Calculated properties

* Sc4As3Se [Cmmm]: DFT (PBEsol) mean atomic volume 19.8 Å^3/atom
* CsCl-type ruthenium aluminide: vdW-DF-cx mean atomic volume 13.4 Å^3/atom [experiment: volume = 13.39 Å³/atom (diffraction)]
* Hf2PdAg [P4/mmm]: rev-vdW-DF2 mean atomic volume 18.8 Å^3/atom
* Y6NbSe12 [R-3]: r2SCAN meta-GGA mean atomic volume 26.8 Å^3/atom
* In4Al3P6As [R3m]: r²SCAN+D3(BJ)-ATM mean atomic volume 23.5 Å^3/atom
* MoN [P63/mmc], at 4.5 GPa: PET-OMat-S (machine-learned potential) mean atomic volume 10.0 Å^3/atom [experiment: MoN (P63mc) at ambient pressure: volume = 10.01 Å³/atom (diffraction)]
* zinc metagermanate ilmenite: DFT (PBEsol) mean atomic volume 9.9 Å^3/atom
* HfZrMoRh [P4mm]: DFT-LDA mean atomic volume 17.0 Å^3/atom